Q: What does PBEsol+DMFT give for Lu2CuO4 (I4/mmm) (on the lattice of Gd2CuO4)?
A: The maximum long-time d-shell magnetic moment in the paramagnetic phase is 0.251 μB, the max. d-shell μ_inst is 0.804 μB and the QP mass enhancement is 2.173.

Task: estimate the HSE06 result for orthorhombic KNaCu2S2 (Pnnm, no. 58) (remark: doubtful: it includes the strain energy of another functional's geometry).
Answer: ΔE vs. Imm2 order -1.685 meV atom⁻¹

Task: estimate the PBEsol result for monoclinic Ag3Cd2SbO6 (C2/m, no. 12).
Answer: lowest optical-branch frequency at the BZ center (negative for an imaginary mode) 33.71 cm⁻¹

Task: estimate the TASK result for tetragonal SrMoS4 (I41/amd, no. 141).
Answer: electron effective mass m* 0.73 m_0

Q: What does HSE06 give for tetragonal Ca3Re2O7 (I4/mmm, no. 139)?
A: The electronic DOS in a window of about ±0.4 eV centered on the Fermi energy is 0.263 states/eV per atom.

Q: What does LDA give for rhombohedral Cd3MnTe4 (R3m, no. 160) (spin-restricted) (remark: doubtful: it includes the strain energy of another functional's geometry)?
A: The energy relative to the FM-initialized state is 1592 meV per Mn atom.

Q: What does r2SCAN+SOC give for orthorhombic PbNb6S16 (Amm2, no. 38) (P = 2 GPa)?
A: The electronic DOS in a window of about ±0.4 eV centered on the Fermi energy is 0.270 states/eV per atom.

Task: estimate the rev-vdW-DF2 result for Al6Te2Se3S (P3m1) (-1% biaxial strain in the (0001) plane).
Answer: electron effective mass m* 0.41 m_0

Task: estimate the r2SCAN result for tetragonal MgHfYAg (P4mm, no. 99).
Answer: ΔH_f -0.03 eV/atom

Task: estimate the PET-OMat-S (machine-learned potential) result for trigonal CuAg3Au3In3 (P3m1, no. 156).
Answer: bulk elastic modulus 77 GPa

Q: What does r2SCAN give for orthorhombic YRuIr (Imma, no. 74)?
A: The cell parameter a is 5.161 Å, the unit cell dimension b is 5.410 Å, the unit cell dimension c is 7.643 Å, the density is 11.89 g/cc, the mean nearest-neighbour distance is 2.771 Å and the shortest Ru–X distance (X in the first shell) is 2.581 Å.

Task: estimate the HSE06 result for RbLiMoO4 (P31c) (-0.5% biaxial strain in the (0001) plane) (remark: doubtful).
Answer: electron effective mass m* 3.96 m_0

Task: estimate the BKS (force field) result for coesite (SiO2) (C2/c, no. 15) (uniaxial strain ∥ [001]: -0.8%).
Answer: strain-induced change in total energy 0.264 meV atom⁻¹ and uniaxial stress σ (positive in tension) -0.897 GPa

Task: estimate the PBEsol result for orthorhombic CrCu3 (Pmmn, no. 59) (lattice fixed to that of CrRh3).
Answer: electronic DOS in a window of about ±0.2 eV centered on the Fermi energy 0.679 states/eV per atom, spin polarisation in the vicinity of the Fermi level 22.46 % and maximum site-projected spin moment 3.221 μB

Q: What does PBEsol give for hexagonal LaHgPb (P63mc, no. 186) (lattice fixed to that of EuHgPb)?
A: The mean nearest-neighbour distance is 3.033 Å and the average La-site bond length (14 nearest neighbors) is 3.536 Å.

Task: estimate the SevenNet-0 (machine-learned potential) result for orthorhombic Y2Pt3Pd3 (Pmmm, no. 47) ((001) in-plane biaxial strain of +3%, no out-of-plane cell relaxation).
Answer: strain-induced change in total energy 27.56 meV atom⁻¹ and mean in-plane stress σ_∥ (positive = tensile) 7.657 GPa

Q: What does PBEsol give for monoclinic YHO2?
A: The density is 4.683 g/cc, the mean nearest-neighbour distance is 1.613 Å, the cell parameter a is 4.276 Å, the unit cell dimension b is 3.609 Å, the unit cell dimension c is 5.923 Å and the cell angle beta (conventional cell) is 108.9 °.

Q: What does TM give for cubic MoCo4Pt (F-43m, no. 216) (remark: doubtful)?
A: The mean atomic volume is 12.0 A^3/atom.

Task: estimate the PET-MAD-S 1.6 (machine-learned potential) result for orthorhombic SrTaNO2 (Pmc21, no. 26) (uniaxial [010] strain of +2%, laterally clamped).
Answer: strain-induced change in total energy 3.742 meV atom⁻¹ and uniaxial stress σ (positive in tension) 4.083 GPa

Task: estimate the LDA result for tetragonal Mg3CoAu2 (P4/mmm, no. 123).
Answer: electronic DOS in a window of about ±0.2 eV centered on the Fermi energy 0.549 states/eV per atom

Q: What does rigid-ion Morse (force field) give for CaIrO3-type MgSiO3 (P = 3 GPa)?
A: The mean atomic volume is 8.6 A^3/atom.
In experiments on MgSiO3 (Pbca) at ambient pressure, the volume is 10.39 Å³/atom (diffraction).

Task: estimate the PBEsol result for tetragonal Co2Al2Cu3 (I4mm, no. 107).
Answer: electronic DOS in a window of about ±0.2 eV centered on the Fermi energy 0.697 states/eV per atom, spin polarisation in the vicinity of the Fermi level -33.28 % and maximum site-projected spin moment 1.347 μB

Task: estimate the r2SCAN+D3(BJ) result for rhombohedral TiSe2 (R-3m, no. 166).
Answer: mean atomic volume 22.4 A^3/atom
In experiments on TiSe2 (P-3m1), the volume is 21.80 Å³/atom (diffraction).

Task: estimate the mBEEF result for trigonal BaFeSeO6 (P312, no. 149) (lattice fixed to that of BaFeTeO6).
Answer: maximum site-projected spin moment 1.765 μB